Calculated properties

Task: estimate the optB88-vdW result for Mn6AuGaC2 (space group P4/mmm) (+1% biaxial strain in the (100) plane).
Answer: DOS at the Fermi level 0.675 states/eV per atom, spin polarization around the Fermi energy -44.49 % and largest on-site spin moment 3.013 μ_B

Task: estimate the PBEsol result for C3Ta2V (space group Immm).
Answer: theoretical band gap E_g 0.00 eV

Q: What does non-SCC DFTB (tight binding) give for SiO2 (silicon(IV) oxide) (space group P6222)?
A: The E − E(Ama2) is 2.04 meV/atom.

Task: estimate the PET-OMAD-S (machine-learned potential) result for gamma-lithium metaborate (-0.5% uniaxial strain along [001]).
Answer: average volume per atom 7.1 Å³/atom
In experiments on unstrained LiBO2 (P21/c), the volume is 9.26 Å³/atom (diffraction).

Q: What does PBEsol give for PdPtSe2Te2 (space group P2/m)?
A: The D_calc is 9.020 g/cm3, the nearest-neighbor distance averaged over all atoms is 2.584 Å, the unit-cell parameter a is 5.015 Å, the length of lattice vector b is 3.874 Å, the c lattice constant is 6.774 Å and the conventional unit cell angle β is 91.88 degrees.

Q: What does r2SCAN give for AlRu (space group R-3m)?
A: The D_calc is 7.659 g/cm3, the nearest-neighbor distance averaged over all atoms is 2.568 Å, the unit-cell parameter a is 2.852 Å, the c lattice constant is 11.82 Å and the average nearest-neighbor distance at the 12-coordinate Ru site is 2.710 Å.
In experiments on AlRu (CsCl type (B2), Pm-3m), the density is 7.87 g/cm³ (theoretical density).

Q: What does PBEsol give for CsKAgAuCl6 (space group P42/mmc)?
A: The formation enthalpy is -1.10 eV atom⁻¹.

Q: What does PBEsol give for Al2Mo3Nb3 (space group R32) (+1% biaxial strain in the (0001) plane)?
A: The average volume per atom is 16.1 Å³/atom.